First-principles data

We ran LDA (VWN) on tetragonal Fe₃Ta₂Zr in P4/mmm, #123 (no spin) and found that its density of states within about 0.4 eV of the Fermi level is 1.093 states/eV per atom.
When rhombohedral Co₃NiZr₂ in R-3m, #166 (+1.5% biaxial strain in the (10-10) plane, other dimensions held) is calculated with r2SCAN, the density of states within about 0.2 eV of the Fermi level is 1.279 states/eV per atom, the energy relative to the unstrained cell is 8.489 meV/atom and the mean in-plane stress, positive in tension is 6.363 GPa.
We ran LDA on orthorhombic B₄Nb₃ in Immm, #71 (-1% biaxial strain in the (100) plane) and found that its volume is 10.0 Å³ per atom. Experiment gives unstrained B4Nb3 (Immm) a volume of 10.97 Å³/atom (diffraction).
We ran PBEsol on hexagonal F₃Lu in P6₃/mmc, #194 and found that its density is 8.790 g/cm³, its mean distance to the nearest neighbour is 2.225 Å, its lattice constant a is 3.853 Å, its lattice constant c is 6.818 Å and its mean distance from the Lu site to its 11 nearest neighbours is 2.386 Å. Experimentally, F3Lu (Pnma) has a density of 8.44 g/cm³.
When rhombohedral Au₂Pb₅ in R-3m, #166 (at 1.5 GPa) is calculated with r2SCAN+SOC, the density of states within about 0.2 eV of the Fermi level is 0.478 states/eV per atom.
When tetragonal Al₂Fe₃Ga in P4/mmm, #123 is calculated with MS-PBEl (remark: doubtful), the magnetic moment is 0.35 μB per atom.
We ran HISS on tetragonal AlNi₁₂P₃ in P4/mmm, #123 (-0.8% biaxial strain in the (100) plane) and found that its density of states within about 0.4 eV of the Fermi level is 0.346 states/eV per atom, its energy relative to the unstrained cell is 1.428 meV/atom and its mean in-plane stress, positive in tension is -2.791 GPa.
When rhombohedral Al₃As₂InP₂ in R3m, #160 is calculated with r2SCAN, the calculated smallest direct gap is 2.180 eV.
We ran HSE06 on alpha-C₂SiTi₃ and found that its density of states within about 0.4 eV of the Fermi level is 0.256 states/eV per atom.
We ran HSE06+D3 on hexagonal Xe in P6₃/mmc, #194 and found that its calculated band gap is 7.38 eV. Experiment gives Xe (solid) a band gap of 9.3 eV (direct).
We ran PBEsol on trigonal N₃NbTaV in P3m1, #156 and found that its volume is 9.9 Å³ per atom.
We ran LDA on trigonal BaO₈P₂Sc in P-3m1, #164 and found that its density of states within about 0.4 eV of the Fermi level is 0.651 states/eV per atom.
When cubic C₄H₁₂Br₄FeP in F-43m, #216 (+2% biaxial strain in the (001) plane) is calculated with r2SCAN+D3(BJ), the lowest optical phonon at the zone centre (negative if imaginary) is 35.28 cm⁻¹.
We ran PBEsol on tetragonal As₄CdGa₂Pb in I-42m, #121 and found that its shear modulus (Hill average) is 27.85 GPa, its Young's modulus (Hill average) is 72.18 GPa, its elastic constant C11 is 82.93 GPa, its elastic constant C12 is 47.18 GPa, its elastic constant C13 is 46.15 GPa and its elastic constant C33 is 84.86 GPa.
We ran HSE06 on hexagonal GaMnNi in P6₃/mmc, #194 and found that its density of states within about 0.2 eV of the Fermi level is 0.270 states/eV per atom, its spin polarisation near the Fermi level is -14.69 % and its largest spin moment on one atom is 4.013 μB.
When trigonal HfS₆SnZr in P3m1, #156 is calculated with r2SCAN, the formation energy is -1.01 eV per atom.
We ran PET-OMat-S (machine-learned potential) on tetragonal In₄Pd in I4₁/a, #88 and found that its lowest optical phonon at the zone centre (negative if imaginary) is 32.97 cm⁻¹.
When orthorhombic Au₂SnSrZn in F222, #22 (F222 order) is calculated with r2SCAN, the density is 9.511 g/cm³, the mean distance to the nearest neighbour is 2.797 Å, the lattice constant a is 6.255 Å, the lattice constant b is 11.80 Å and the lattice constant c is 18.89 Å.
We ran HSE06 on GdNiBi2 in P4/nmm (remark: doubtful: it includes the strain energy of another functional's geometry) and found that its formation energy is -0.57 eV per atom.
We ran PBEsol on K3SiTe3 in C2/m and found that its lattice constant a is 9.575 Å, its lattice constant b is 13.60 Å, its lattice constant c is 8.779 Å, its density is 3.440 g/cm³, its mean distance to the nearest neighbour is 2.905 Å and its β of the conventional cell is 116.9 °. In the lab, it shows a = 9.652, b = 13.621, c = 8.902 Å (on the paper's own axes) and a density of 3.36 g/cm³ (monoclinic, directly measured).
When tetragonal AgBa₂O₆Sb in I4/m, #87 (+2.4% uniaxial strain along [001]) is calculated with PBEsol (remark: doubtful), the electron effective mass is 1.82 electron masses.
When hexagonal N₄RuTi₂W in P-6m2, #187 is calculated with HSE06, the volume is 9.8 Å³ per atom.
We ran mTASK on trigonal Ce₂S₂Te in P-3m1, #164 (on the lattice of Lu2S2Te) and found that its largest spin moment on one atom is 0.932 μB.
We ran r2SCAN on CdGaSbS in R3m (+1.5% biaxial strain in the (11-20) plane) and found that its volume is 27.7 Å³ per atom.